Within r2SCAN+D3(BJ)-ATM, Cs4BeSb2 (R-3m) is found to have an ε(0) of 8.
Within DFT-PBEsol, Zr2NbRuN4 (Pmm2) is found to have a theoretical electronic band gap of 0.0 eV.
Within DFT-PBEsol, In2NAs (P-4m2) (remark: without LO-TO splitting) is found to have a top zone-centre optical mode of 470 cm-1.
Within hybrid DFT (HSE06), VGaF6 (R-3) (+1.5% biaxial strain in the (0001) plane) is found to have a theoretical electronic band gap of 3.7 eV.
In3Al5 (Amm2) was studied in DFT (r2SCAN) (remark: doubtful: it relaxed to a cell whose proportions differ from the given one's by over 8%), where its enthalpy of formation equals 0.2 eV per atom.
Zn3S2Se (P6_3mc) was studied in DFT-PBEsol, where its enthalpy of formation equals -0.8 eV per atom.
Zn3PbSe2Te2 (Cm) (on the lattice of CdZn3Se2Te2) was studied in DFT (r2SCAN) (remark: without LO-TO splitting), where its top zone-centre optical mode equals 227 cm-1.
In3GaSeS3 (Pm) (-1% biaxial strain in the (001) plane) was studied in hybrid DFT (HSE06), where its lattice parameter a equals 5.026 Å, its unit cell dimension b equals 3.874 Å, its lattice parameter c equals 10.40 Å, its mass density equals 4.835 g/cc, its nearest-neighbor distance averaged over all atoms equals 2.472 Å and its shortest Ga–neighbor distance in the first coordination shell equals 2.332 Å.
Within DFT (LDA), SnZn2In3 (P4/mmm) is found to have a near-Fermi-level density of states (DOS, window half-width ≈ 0.2 eV) of 0.430 states/eV per atom.
Within hybrid DFT (HSE06), rhombohedral boron nitride is found to have a theoretical electronic band gap of 5.4 eV. Experiment gives BN (R3m) an optical gap of 5.95 eV (3-layer polytype, 8 K, micro-photoluminescence).
Al4In3P7 (R3m) (+3.6% uniaxial strain along [1-100]) was studied in DFT-PBEsol, where its volume equals 23 Å³/atom.
Ag2Ca2SeTeF2 (P4mm) was studied in vdW-DF, where its theoretical E_g^dir equals 1.038 eV.